DFT results

HSEsol gives the (100) surface of MgCdS2 (space group Pna21) (3.5 Å film) a theoretical Eg (direct) of 3.802 eV.
r2SCAN+rVV10 gives Cu2Rb2S4Zr (space group C2/m) (remark: doubtful: the gap is so narrow that the bands may be crossed or inverted) a theoretical Eg (direct) of 0.107 eV.
HSE06 predicts that the (010) facet of Bi2SeTe2 (space group P21/m) (6.5 Å slab) (remark: doubtful: the cell's symmetry or starting geometry may have kept it from a lower structure) has a theoretical Eg (direct) of 1.022 eV. In experiments on bulk Bi2SeTe2 (R-3m), the band gap is 0.3 eV.
HSE06 predicts that the (0001) surface of Mg3BN3 (space group P63/m) (6.7 Å film) has a theoretical Eg (direct) of 3.155 eV.
r2SCAN+rVV10 gives a two-dimensional (2D) nanosheet of MoO11Ta2W (space group R3m) (number of layers: 1) a theoretical Eg (direct) of 3.349 eV.
HSE06 gives the (010) facet of AgBi2FS3 (space group P21/m) (7.9 Å slab) a theoretical Eg (direct) of 2.261 eV.
HSE06 gives the (100) facet of CaNO2Ta (space group I4/mcm) (10.9 Å slab) a theoretical Eg (direct) of 2.902 eV. In the lab, bulk CaNO2Ta (orthorhombic perovskite, Pnma) shows a band gap of 2.47 eV (powder, UV-vis diffuse reflectance).
HSEsol+SOC predicts that the (100) facet of MgRbSb (space group P4/nmm) (17.0 Å slab) has a theoretical Eg (direct) of 1.370 eV.